At the DFT-PBE level, Heusler Ni2MnSn [Fm-3m] shows a lattice constant a of 6.059 Å, a density of 8.690 g/cm³, a mean distance to the nearest neighbour of 2.624 Å and a shortest distance between two atoms of 2.624 Å. Measurements on it find a = 6.05 Å (L2_1 Heusler).
According to DFT-PBEsol, tetragonal SrTiO3 [I4/mcm] has a lattice constant a of 5.496 Å, a lattice constant c of 7.816 Å, a density of 5.162 g/cm³, a mean distance to the nearest neighbour of 2.088 Å and a mean distance from Ti to its 6 nearest neighbours of 1.952 Å. When it is measured, a = 5.51, c = 7.798 Å (tetragonal, below 105 K). When SrTiO3 (Pm-3m) is measured, the density is 5.1 g/cm³.
At the PBE+D3(BJ) level, P_S (site 6 of 9) in m-tantalum trisulphide (1 in 36) shows a lattice constant a of 9.412 Å, a lattice constant b of 3.342 Å, a lattice constant c of 14.38 Å, a mean distance from the doped site to its 4 nearest neighbours of 2.476 Å and a change in volume per atom of -0.739 %.
At the DFT-PBEsol level, monoclinic HfZrCN [#11] shows a lattice constant a of 5.616 Å, a lattice constant b of 3.240 Å, a lattice constant c of 5.621 Å, a density of 10.19 g/cm³, a mean distance to the nearest neighbour of 2.279 Å and a β of the conventional cell of 109.5 °.
At the rev-vdW-DF2 level, Br substituting for S (site 1 of 4) in Nb2WMoS8 [P-6m2] (1 in 24) shows a lattice constant a of 3.246 Å, a lattice constant c of 24.60 Å, a mean distance from the doped site to its 3 nearest neighbours of 2.650 Å and a change in volume per atom of 0.935 %.
According to DFT (LDA), a (111)-cut slab of elemental ruthenium (Ru) (about 13 Å thick) has a lattice constant a of 2.652 Å, a mean distance to the nearest neighbour of 2.603 Å and a height between the outermost atoms of 10.68 Å.
At the DFT-PBEsol level, Ge substituting for As in AlAs [I-4m2] (under -1% of biaxial strain in the (001) plane, 1 in 27) shows a lattice constant a of 3.974 Å, a lattice constant c of 5.772 Å, a mean distance from the doped site to its 4 nearest neighbours of 2.447 Å and a change in volume per atom of 0.382 %.
According to DFT-PBE, trigonal YAl2N3 [#164] has a lattice constant a of 3.106 Å and a lattice constant c of 7.554 Å.
At the DFT-PBE level, Ge substituting for As (site 1 of 2) in Ga2AsSb [Pmm2] (1 in 6) shows a lattice constant a of 4.225 Å, a lattice constant b of 12.72 Å, a lattice constant c of 5.988 Å, a mean distance from the doped site to its 4 nearest neighbours of 2.490 Å and a change in volume per atom of -0.265 %.
At the DFT-PBEsol level, tetragonal ordered Si0.25Ge0.75 [#115] shows a lattice constant a of 3.964 Å, a lattice constant c of 5.605 Å, a density of 4.638 g/cm³, a mean distance to the nearest neighbour of 2.418 Å and a mean distance from Ge to its 4 nearest neighbours of 2.434 Å.
According to DFT-r2SCAN, Ta_Nb (next to 2 C and 4 N) in monoclinic Ti3Nb2CN4 [#8] (16.7% Ta) has a lattice constant a of 10.15 Å, a lattice constant b of 3.059 Å, a lattice constant c of 7.513 Å, a mean distance from the doped site to its 6 nearest neighbours of 2.175 Å and a change in volume per atom of -0.070 %.
At the DFT-r2SCAN level, MgMn2O4 [I41/a] (remark: not the ground state) shows a lattice constant a of 6.049 Å and a lattice constant c of 8.248 Å.
According to DFT-PBE, PtNiSi2 [Pmc21] has a lattice constant a of 3.475 Å, a lattice constant b of 5.861 Å, a lattice constant c of 5.409 Å, a density of 9.344 g/cm³, a mean distance to the nearest neighbour of 2.338 Å and a shortest distance between two atoms of 2.317 Å.
At the DFT-PBEsol level, rhombohedral Sr2BN2Br [#166] shows a lattice constant a of 4.085 Å and a lattice constant c of 26.44 Å. Experiment gives it a = 4.117 Å (powder X-ray diffraction).
At the DFT-PBE level, L10 NiPt [#123] shows a lattice constant a of 2.721 Å and a lattice constant c of 3.623 Å.
According to DFT-r2SCAN, Ti_Zr in hexagonal zirconium(III) nitride (ZrN) [#194] (1 in 18) has a lattice constant a of 3.174 Å, a lattice constant c of 5.477 Å, a mean distance from the doped site to its 6 nearest neighbours of 2.246 Å and a change in volume per atom of -1.045 %.
According to DFT-PBEsol, anatase HfO2 [I41/amd] has a lattice constant a of 3.973 Å, a lattice constant c of 10.46 Å, a density of 8.467 g/cm³, a mean distance to the nearest neighbour of 2.048 Å and a shortest distance between two atoms of 2.048 Å. When HfO2 (phase not stated) is measured, the density is 10.2 g/cm³.
At the DFT-r2SCAN level, Mg4SnSiO8 [F-43m] shows a lattice constant a of 8.339 Å.
According to DFT-PBE, Si substituting for In (site 3 of 6) in In3As2Sb [Pm] (1 in 12) has a lattice constant a of 7.736 Å, a lattice constant b of 4.472 Å, a lattice constant c of 10.86 Å, a mean distance from the doped site to its 4 nearest neighbours of 2.536 Å and a change in volume per atom of -1.594 %.
At the DFT-PBEsol level, SnTe [Immm] (under -2% of biaxial strain in the (110) plane) shows a lattice constant a of 4.349 Å, a lattice constant b of 4.514 Å and a lattice constant c of 6.150 Å.
According to DFT-PBEsol, Ga_As in tetragonal ordered NiZnSb0.5As0.5 [#99] (1 in 4) has a lattice constant a of 3.550 Å, a lattice constant c of 6.920 Å, a mean distance from the doped site to its 5 nearest neighbours of 2.658 Å and a change in volume per atom of -0.368 %.
At the DFT-PBEsol level, trigonal ordered Mg0.5Cd0.5S0.5Se0.5 [#156] shows a lattice constant a of 4.161 Å, a lattice constant c of 6.753 Å, a density of 4.063 g/cm³, a mean distance to the nearest neighbour of 2.521 Å and a mean distance from Cd to its 4 nearest neighbours of 2.581 Å.
At the DFT-PBEsol level, rhombohedral silver tantalate (AgTaO3) [#167] shows a lattice constant a of 5.481 Å, a lattice constant c of 13.81 Å, a density of 9.345 g/cm³, a mean distance to the nearest neighbour of 2.067 Å and a shortest distance between two atoms of 1.991 Å. Measurements on AgTaO3 (perovskite type) find a density of 9.244 g/cm³ (X-ray cell volume).
At the PBE+D3(BJ) level, As_Se (next to 3 W) in trigonal ordered W0.5Mo0.5SeS [#156] (1 in 8) shows a lattice constant a of 3.225 Å, a lattice constant c of 12.26 Å, a mean distance from the doped site to its 3 nearest neighbours of 2.552 Å and a change in volume per atom of -0.838 %.